Formula & Symmetry & System & Theory & Remark & Result & experimental value \\
\hline
Ga2AlInTe2S2 & Cm & - & GW (G0W0@PBEsol) & - & calculated band gap 1.15 eV & - \\
VBaO$_3$ & R$\bar{3}$m & - & PBEsol & - & density of states within about 0.4 eV of the Fermi level 0.366 states/eV per atom & - \\
BiCa(110) surface & P4/mmm & 7.9 Å film & PBEsol & - & surface energy 0.54 J/m2 & - \\
MgHg3SeTe3 & R3m & (11-20) surface, 11.3 Å film & HSE06 & - & calculated smallest direct gap 1.314 eV & - \\
B4 magnesium sulfide(11$\bar{2}$0) surface & - & 6.0 Å film & LDA & - & ionization potential 6.40 eV & - \\
RbNa2Au3Bi2 & R-3m & neutral Rb vacancy, 32-atom cell & LAK & - & calculated widest gap near the Fermi level 0.495 eV; calculated gap between filled and empty levels 0.000 eV & - \\
AlB$_2$N$_2$P(100) surface & I$\bar{4}$m2 & 4.5 Å film & r²SCAN+D3(BJ)-ATM & - & surface energy 1.98 J/m2 & - \\
ZrHf$_3$S$_7$Se & P3m1 & I substitutional on S (site 1 of 7), 1 in 28 & r²SCAN+D3(BJ) & doubtful & net spin moment of the cell 0.124 μB; largest spin moment on one atom 0.020 μB & - \\
In2FeRuGa2 & Amm2 & - & OFR2 & - & magnetic moment 0.23 μB/atom & - \\
cuprous oxide & Cmcm & - & SOGGA & - & calculated band gap 0.51 eV & Cu2O (Pn-3m): band gap 2.1 eV (298 K) \\
Sn$_2$Ge$_2$SeTe$_3$ & R3m & neutral Se-on-Sn antisite (3-fold site), 32-atom cell & r2SCAN & - & mean outward shift of the defect site's first shell of neighbours 0.199 Å; largest shift of a host atom 0.362 Å & - \\
metacinnabar (mercury sulfide) & - & Zr substitutional on Hg, 12.5% Zr & r2SCAN & doubtful & net spin moment of the cell 0.187 μB; largest spin moment on one atom 0.101 μB & - \\
CdHg4SeTe4 & Imm2 & (100) surface, 9.1 Å film & HISS & doubtful: it includes the strain energy of another functional's geometry & surface energy 0.18 J/m2 & - \\
Al$_5$Ni$_2$RhRu$_2$(110) surface & P4mm & 6.3 Å film & PBEsol & - & density of states within about 0.2 eV of the Fermi level 0.584 states/eV per atom & - \\
Ni$_4$Co$_3$Fe(11$\bar{2}$0) surface & R3m & 6.1 Å film & MEAM (force field) & - & surface energy 2.07 J/m2 & - \\
pyroxene-type GaBiO$_3$ & - & - & r2SCAN & - & lattice constant a 5.444 Å; lattice constant b 5.155 Å; lattice constant c 9.965 Å; density 7.760 g/cm³; mean distance to the nearest neighbour 1.923 Å; mean distance from Ga to its 4 nearest neighbours 1.864 Å & a = 5.416, b = 5.133, c = 9.937 Å (time-of-flight neutron powder diffraction, on the paper's own axes) \\